| crystal | space group | system | theory | remark | result | expt. |
|---|---|---|---|---|---|---|
| Zr2Nb2Si3 | C2/m | - | HISS | - | theoretical band gap 0.0 eV | - |
| 6H-zinc monosulfide | - | uniaxial strain ∥ [11-20]: -1.5% | Stillinger-Weber (force field) | - | volume 20 Å³/atom | unstrained ZnS (16-layer polytype, P63mc): volume = 19.78 Å³/atom (diffraction) |
| Al4Ni2PtCo | P4mm | - | LDA | - | density of states within about 0.2 eV of the Fermi level 0.498 states/eV per atom; largest spin moment on one atom 0.000 μB; spin polarisation near the Fermi level 5.86 % | - |
| BaNbB4 | P6/mmm | - | PBEsol | - | formation energy -0.4 eV/atom | - |
| FeScGe | I4/mmm | ISPIN = 1 | PBEsol | - | volume 16 Å³/atom | - |
| caesium tin bromide | P4/mbm | +3% biaxial strain parallel to (001), zero out-of-plane strain | MGGAC | - | theoretical smallest direct gap 1.279 eV | - |
| Ni3PtS6 | R-3 | R-3 configuration, 50% heteroatomic pairs | HSE06 | doubtful: it includes the strain energy of another functional's geometry | formation energy -0.3 eV/atom | - |
| Al4AsP3S8Se8 | C2 | - | PBEsol | - | formation energy -0.4 eV/atom | - |
| HfNAt | Pmmn | - | vdW-DF2 | doubtful | hole mass (harmonic mean over directions) 0.309 m_e | - |
| Li2SrNb2O7 | I4/mmm | - | optB86b-vdW | - | theoretical smallest direct gap 2.080 eV | - |
| TaTcIrAl | P-43m | - | optB88-vdW | - | density of states within about 0.4 eV of the Fermi level 0.263 states/eV per atom | - |
| Cd3Au4Zr2 | P-3m1 | - | HSE06 | - | volume 19 Å³/atom | - |